DFT results

Formula & Space group & Theory & Volume per atom [Å3/atom] & observed \\
\hline
MoTe2 & P-6m2 & r2SCAN+rVV10 & 26.6 & MoTe2 (P63/mmc): volume = 24.96 Å³/atom (diffraction) \\